First-principles data

ordered Sn0.25Ge0.75(11-20) surface (space group R3m, #160), slab thickness 6.4 Å, H-passivated | PBE | electron affinity χ 3.75 eV
ordered Mg0.5Zn0.5O(11-20) surface (space group P-6m2, #187), slab thickness = 5.2 Å | PET-OMat-S (machine-learned potential) | surface formation energy 1.07 J/m²
TaWMoS6 (space group Cm), sheet, 1 layer | LDA | workfunction 6.03 eV
Sn2GeSiO8 (space group P2), neutral Sn vacancy (site 1 of 2), 48-atom cell, from the pure elements | r²SCAN+D3(BJ)-ATM | defect formation enthalpy ΔHf 12.09 eV
LiAg2 (space group P2/m), (001) surface, 20.7 Å film | PBEsol | workfunction 4.00 eV
ordered Zn0.25Cd0.75Se (space group I-42m, #121), free-standing 2D crystal, 3-layer stack | HSE06@PBE | electron affinity χ 4.42 eV
strontium hydride bromide (space group P4/nmm, #129), sulfur incorporated on the bromine sublattice, on 1 of 16 sublattice sites | r²SCAN+rVV10 | total spin moment ms of the cell 1 Bohr magnetons | maximum local spin moment 0.589 Bohr magnetons
Ba2SnPbO6 (space group I4/m) | PBEsol | mh* (harmonic average over directions) 1.387 mₑ | frequency of the highest optical mode at Γ in the computed cell 663.9 1/cm
LiCuS (space group P4_2/mmc, #131) | PET-OMat-S (machine-learned potential) | bulk modulus 70 GPa
InAlPAs (space group Pm), Mg substituting for In (site 2 of 3), 1 in 6 | LDA (remark: doubtful: it includes the strain energy of another functional's geometry) | ΔE_sub 0.10 eV
Pt3S2Se4 (space group C2/m, #12), neutral selenium on the sulfur site, 27-atom host supercell, chemical potentials taken from the elemental phases | r²SCAN+rVV10 | defect formation enthalpy ΔHf 0.08 eV
BaTi2As2O (space group P4/mmm, #123), lanthanum incorporated on the barium sublattice, on 1 of 4 sublattice sites | PBE | unit-cell parameter a 4.044 angstrom | cell length c 7.220 angstrom | average distance from the dopant site to its 22 nearest neighbors 3.808 angstrom | change in average atomic volume -3.011 %
CaZn3Cu2 (space group P6/mmm, #191) | PBEsol (remark: doubtful) | ΔE_mix vs. P6/mmm CaZn5 and P6/mmm CaCu5 -33.77 meV atom⁻¹
Ag3Sb(100) surface (space group Pmmn, #59), slab thickness = 4.9 Å | PBEsol+D3 (remark: doubtful: it includes the strain energy of another functional's geometry) | surface formation energy 1.11 J/m²
ordered Sn0.75Ge0.25O2 (space group C2/m, #12) | PBE | unit-cell parameter a 9.412 angstrom | unit cell dimension b 6.313 angstrom | cell length c 4.754 angstrom
β-BaZn2As2 (space group I4/mmm), (101) surface, 7.8 Å film | PBEsol | computed E_gap 0.61 eV; vs measured: bulk BaZn2As2 (tetragonal ThCr2Si2-type (beta), I4/mmm): band gap 0.23 eV (ceramic, four-probe dc conductivity)
rhombohedral cesium trichlorogermanate (space group R3m, #160) | LDA (remark: doubtful) | computed E_gap 0.41 eV
CuSe2 (space group Pa-3), (001) surface, 9.1 Å film | LDA | electronic density of states near the Fermi level (within about 0.2 eV) 0.652 states/eV per atom
YGaAl4N6 (space group Cm, #8), neutral gallium on the aluminum site (site 4 of 4), 36-atom host supercell, chemical potentials taken from the elemental phases | r2SCAN (remark: doubtful: it includes the strain energy of another functional's geometry) | defect formation enthalpy ΔHf 2.03 eV
Mg2Hg2Se3S (space group Fmm2, #42) | PBEsol | crystal density 5.618 g/cm³ | ⟨dNN⟩ 2.525 angstrom | unit-cell parameter a 8.513 angstrom | unit cell dimension b 8.515 angstrom | cell length c 11.72 angstrom | mean separation ⟨d⟩ between sulfur and its 4 closest neighbors 2.508 angstrom
YBi2SbS6 (space group Cm, #8), free-standing 2D crystal, 2-layer stack | r²SCAN+rVV10 (remark: doubtful) | electron affinity χ 4.80 eV
FeB-type titanium monosilicide | PBEsol | unit-cell parameter a 6.455 angstrom | unit cell dimension b 3.621 angstrom | cell length c 4.963 angstrom; vs measured: a = 6.55, b = 3.64, c = 4.99 Å (published cell of synthetic TiSi, on the paper's own axes)
ordered Cd0.5Hg0.5Te (space group P-4m2, #115), antimony incorporated on the tellurium sublattice, on 1 of 16 sublattice sites | r2SCAN | ΔE_sub 1.24 eV
ordered Si0.75Ge0.25O2 (space group C2, #5) | HSE06@PBE | computed largest Eg near the Fermi energy 6.401 eV | computed energy gap between occupied and unoccupied states 6.401 eV